Simulation summary

| Compound | Symmetry | System | Theory | Remark | Result | expt. |
|---|---|---|---|---|---|---|
| KYF2I2 | R3m, No. 160 | - | PBE+D3(BJ) | - | calculated lowest direct bandgap 0.744 eV | - |
| In2GaAsSb2 | Imm2, No. 44 | +3.6% equibiaxial strain in (010) | PET-OMat-S (machine-learned potential) | without LO-TO splitting | maximum zone-center phonon frequency (no LO-TO splitting) 190 cm-1 | - |
| gray As | R-3m | - | DFT-HSE06 | doubtful: the step to a band edge, which was taken from another method's bands, may not hold here | calculated band gap 0.00 eV | As (amorphous): band gap 1.18 eV (300 K) |
| CoAgAl | I4mm, No. 107 | ε_[001] = +1.6%, uniaxial | DFT-PBE | - | unit-cell edge length a 2.905 Å; unit-cell parameter c 9.990 Å; density 7.635 g cm⁻³; mean distance to the closest neighbouring atom 2.520 Å; smallest first-neighbour distance of aluminum 2.397 Å; maximum distance from Al to its first-shell neighbors 2.397 Å | - |
| ordered PbS0.25Se0.75 | P-6m2, No. 187 | - | SCAN | - | volume 34.7 Å^3/atom | - |
| Cu2PbSnTe4 | I-4, No. 82 | - | PET-OMAD-S (machine-learned potential) | - | heat of formation -0.05 eV/atom | - |
| In4PAs3 | R3m | - | PET-OMAD-S (machine-learned potential) | - | volume 27.5 Å^3/atom | - |
| cristobalite-type BAsO4 | I-4 | +2% uniaxial strain along [110] | DFT-PBE | - | volume 12.2 Å^3/atom | unstrained BAsO4 (I-4): volume 11.26 Å³/atom (diffraction) |
| AuAsSSe | R3m | at 3 GPa | vdW-DF-cx | - | calculated band gap 0.28 eV | - |
| GaAlO3 | Cm | - | PBE+D3(BJ) | doubtful: it includes the strain energy of another functional's geometry | heat of formation -2.40 eV/atom | - |
| RbSrLaMoO6 | F-43m, No. 216 | - | DFT-PBEsol | - | electron band mass 0.67 m_e | - |
| Pb2ZrGeO6 | Amm2, No. 38 | -2.4% equibiaxial strain in (100) | DFT-HSE06 | - | calculated lowest direct bandgap 3.419 eV | - |